First-principles data

DFT-PBEsol gives zinc-blende BiGa (F$\bar{4}$3m, cubic) a V/N of 32 A^3/atom.
PET-OMat-S (machine-learned potential) predicts that orthorhombic TiCrS$_4$ (Cmmm, orthorhombic) has a ΔE$_f$ of -0.8 eV/atom.
PBE+SOC predicts that Mo (Fm-3m) has a V/N of 16 A^3/atom. As measured, Mo (Im-3m) has a volume of 15.57 Å³/atom (diffraction).
DFT (r2SCAN) gives tetragonal Ga$_3$PAs$_2$ (I$\bar{4}$m2, tetragonal) a frequency of the lowest Γ-point optical mode (negative values denote imaginary frequencies) of 79.63 1/cm, a mean electronic dielectric constant ε$_∞$ of 10.72 and a direction-averaged n(0) of 3.275.
PET-MAD-S 1.6+D3(BJ) (machine-learned potential) gives tetragonal In$_2$PAs (P$\bar{4}$m2, tetragonal) (-0.8% biaxial strain in the (110) plane) a frequency of the lowest Γ-point optical mode (negative values denote imaginary frequencies) of 58.73 1/cm.
PET-OMAD-S (machine-learned potential) predicts that cubic LuH$_2$ (+1.5% biaxial strain in the (110) plane, other dimensions held) has a frequency of the lowest Γ-point optical mode (negative values denote imaginary frequencies) of 1034 1/cm.
DFT-PBE predicts that monoclinic Al$_2$PAs (Cm, monoclinic) has a V/N of 22 A^3/atom.
DFT-PBE gives orthorhombic SnTiS$_4$ (Imma, orthorhombic) a theoretical band gap of 0.0 eV.
DFT (r2SCAN) predicts that monoclinic Hf$_8$C$_3$N$_3$ (C2/m, monoclinic) (C2/m order with 33% unlike pairs) has a N(E) within ~0.4 eV of E$_F$ of 0.424 states/eV per atom.
PBE+U predicts that PbVCrO4 (Pnma) has a maximum local spin moment of 3.000 Bohr magnetons.
HSE06@PBE gives trigonal ZnHgSSe (P3m1, trigonal) a theoretical direct gap E$_g$,dir of 1.174 eV.
DFT-PBE predicts that trigonal HfSi$_3$C$_4$ (P3m1, trigonal) has a theoretical direct gap E$_g$,dir of 1.288 eV.